DFT results

PBEsol run on HfOS in P213, -1.5% uniaxial strain along [001] (remark: without LO-TO splitting) finished: highest zone-center phonon frequency = 604 cm-1
PET-OMat-S (machine-learned potential) run on TaCo2Al5 in #139 finished: formation energy = -0.43 eV/atom
MACE-MPA-0 (machine-learned potential) run on ZrW3CrN5 in #160 finished: volume = 10.3 Å³/atom
r2SCAN run on Ni2Co3RuSi4 in #25 finished: density of states within about 0.4 eV of the Fermi level = 0.530 states/eV per atom, energy relative to the P2/m order = -15.51 meV/atom
PBEsol run on Nb4CoP in P4/mcc finished: volume = 15.2 Å³/atom; vs observed: volume 15.58 Å³/atom (diffraction)
HSE06 run on Al3MoC4 in #166 finished: volume = 9.7 Å³/atom
WC run on alpha-MoB2, (11-20)-plane biaxial strain: -1.5% finished: density of states within about 0.2 eV of the Fermi level = 0.476 states/eV per atom, mean Fermi velocity = 6.607 10⁵ m/s, energy relative to the unstrained cell = 8.140 meV/atom, mean in-plane stress, positive in tension = -10.04 GPa
TASK run on NiCr2S4 in #12 finished: density of states within about 0.2 eV of the Fermi level = 0.532 states/eV per atom, spin polarisation near the Fermi level = -11.83 %, largest spin moment on one atom = 3.148 μB; vs observed: ordered moment 1.57 μB (for Cr, 1.8 K, powder neutron diffraction)